Computed values

Crystal; Space group; System; experimental value; Method; Remark; Result
Cd2Mg2STe3; P3m1; -; -; PET-MAD-S 1.6 (machine-learned potential); -; lowest zone-center optical phonon frequency (negative if imaginary) 24.26 cm⁻¹
potassium azide; R-3m; -; KN3 (I4/mcm): electronic permittivity = 2.3, size of the birefringence = 0.14 (at 589 nm, approximate value); DFT (PBEsol); -; "lowest zone-center optical phonon frequency (negative if imaginary) 127.6 cm⁻¹; average electronic part of the relative permittivity 2.239; n∞ (orientational average) 1.496; Δn (ne − no) 0.386"
CdZn2STe2; I-4m2; -; -; vdW-DF-C09; without LO-TO splitting; highest-frequency Γ mode without LO–TO splitting 271 cm⁻¹
LiAlSn2O6; R3; -; -; SevenNet-l3i5 (machine-learned potential); -; compression modulus 125 GPa
Cu2CrS4; I-42m; -; -; DFT-LDA; -; "GH 25.19 GPa; VRH-averaged elastic modulus E 63.45 GPa; elastic stiffness constant C11 137.2 GPa; elastic stiffness constant C12 24.01 GPa; elastic stiffness constant C13 22.00 GPa"
ZnCd2S2Te; Cm; -; -; Stillinger-Weber (force field); -; volume per atom 26 Å3/atom
sodium manganese trichloride; R-3; biaxial ε∥ = -3%, (11-20) plane; -; r2SCAN meta-GGA; -; lowest zone-center optical phonon frequency (negative if imaginary) 86.90 cm⁻¹
MgGa2SnO6; R3; -; -; MACE-MPA-0 (machine-learned potential); -; "GH 75.49 GPa; VRH-averaged elastic modulus E 196.7 GPa; elastic stiffness constant C11 297.1 GPa; elastic stiffness constant C12 135.8 GPa; elastic stiffness constant C13 95.02 GPa; elastic stiffness constant C33 262.9 GPa"
Fe5Sn; Cmmm; -; -; PET-OMat-S (machine-learned potential); -; lowest zone-center optical phonon frequency (negative if imaginary) 93.63 cm⁻¹
B2 NiAl; Pm-3m; -; -; LAK; -; "electronic density of states near the Fermi level (within about 0.2 eV) 0.435 states/eV per atom; average band velocity magnitude at EF 6.685 10⁵ m/s"
ZrTiSe4; P2/m; biaxial ε∥ = +3%, (100) plane; -; rVV10; doubtful: the average over energy may be far from the value at the Fermi level itself, and can even change the other way; electronic density of states near the Fermi level (within about 0.2 eV) 0.260 states/eV per atom
CsRbLi2S2; P4mm; -; -; OFR2; -; formation energy from the elements -1.3 eV/atom
Ag4Cl3Br; Pm-3m; -; -; AM05; -; volume per atom 21 Å3/atom
ZrTiB4; P6/mmm; 1 + 1 superlattice; -; WC; -; electronic density of states near the Fermi level (within about 0.4 eV) 0.129 states/eV per atom
open-framework Si (Si24); Cmcm; -; Si (Fd-3m): volume = 20.02 Å³/atom (298 K, diffraction); r2SCAN meta-GGA; -; volume per atom 22 Å3/atom
antifluorite magnesium silicide; -; biaxial ε∥ = +1.5%, (110) plane; unstrained Mg2Si (Fm-3m): volume = 21.22 Å³/atom (diffraction); r2SCAN meta-GGA; -; volume per atom 22 Å3/atom
Pd7Ni; Fm-3m; -; -; optB86b-vdW+SOC; -; magnetization M 0.3 Bohr magnetons per atom
FeNi7; Fm-3m; keeping the FePd7 lattice; -; DFT-LDA; -; magnetization M 0.9 Bohr magnetons per atom
pyrite-type platinum diantimonide; Pa-3; biaxial ε∥ = -2.25%, (001) plane; unstrained PtSb2 (Pa-3): volume = 22.28 Å³/atom (diffraction); SevenNet-0 (machine-learned potential); -; volume per atom 23 Å3/atom
rhombohedral arsenic tritelluride; -; uniaxially strained by -4.5% along [0001], zero transverse strain; -; rVV10; -; "strain energy Es 10.73 meV atom⁻¹; uniaxial stress (tension positive) -2.831 GPa"
Ga2InAs3; P3m1; -; -; PET-OMat-S (machine-learned potential); -; "κl,avg (300 K) 14.38 W/m-K; phonon thermal conductivity perpendicular to the c-axis at 300 K 15.31 W/m-K; lattice thermal conductivity parallel to c (300 K) 12.53 W/m-K; Tr(κL)/3 at 300 K with zero isotopic mass variance 14.50 W/m-K"
Ga2Al3P2As3; R3m; -; -; PET-MAD-S 1.6 (machine-learned potential); -; "lowest zone-center optical phonon frequency (negative if imaginary) 52.72 cm⁻¹; κl,avg (300 K) 35.68 W/m-K; phonon thermal conductivity perpendicular to the c-axis at 300 K 42.13 W/m-K; Tr(κL)/3 at 300 K with zero isotopic mass variance 36.21 W/m-K"
KNaCdO2; C2/m; -; -; DFT-LDA; -; calculated lowest direct band-gap energy E_dir 1.166 eV
CaBiO2Cl; Cmcm; keeping the PbBiO2Cl lattice; -; HSE06 hybrid DFT; -; calculated lowest direct band-gap energy E_dir 4.713 eV
Ag8CuNi; Cmmm; -3% biaxial strain in the (001) plane; -; r2SCAN meta-GGA; -; lowest zone-center optical phonon frequency (negative if imaginary) 66.76 cm⁻¹
Rh2O3(II)-type indium(III) oxide; -; biaxial ε∥ = -1.5%, (010) plane; unstrained In2O3 (R-3c): volume = 12.61 Å³/atom (diffraction); DFT (PBEsol); -; volume per atom 12 Å3/atom
CaSiAs2; I-42d; -; -; HSE06 hybrid DFT; without LO-TO splitting; highest-frequency Γ mode without LO–TO splitting 423 cm⁻¹
Na2MnSnS4; I-4; biaxial ε∥ = +3%, (001) plane; unstrained NaSn0.5Mn0.5S2 (alloy, trigonal, R-3m): band gap = 0.7 eV; DFT (PBEsol); doubtful: it relaxed to a cell whose proportions differ from the given one's by over 8%; calculated band gap 0.9 eV
MgCd4SSe4; Imm2; -; -; DFT (PBEsol); -; calculated band gap 0.8 eV
Cu2ZnSiO4; C2/m; -; -; PET-MAD-S 1.6 (machine-learned potential); without LO-TO splitting; highest-frequency Γ mode without LO–TO splitting 784 cm⁻¹
Ta3HfC4; Pmmm; -; -; r²SCAN+SOC; -; electronic density of states near the Fermi level (within about 0.2 eV) 0.301 states/eV per atom
KSeO2H; P2_1/m; -; -; r2SCAN meta-GGA; -; Debye temperature from elastic constants 228.1 K